Simulation summary

[PET-OMat-S (machine-learned potential)] PbBi2HfO6 in R3: volume = 16.2 Å³ per atom
[r2SCAN] SiO₂ in C222₁, at 4 GPa: volume = 12.9 Å³ per atom; vs experimental value: SiO2 (C2221) at ambient pressure: volume 15.08 Å³/atom (diffraction)
[SCAN+rVV10] Cs₂SiS₃ in C2/m: volume = 32.5 Å³ per atom
[r2SCAN] NaS in P6̄m2: volume = 22.4 Å³ per atom; vs experimental value: NaS (R-3m): volume 26.23 Å³/atom (diffraction)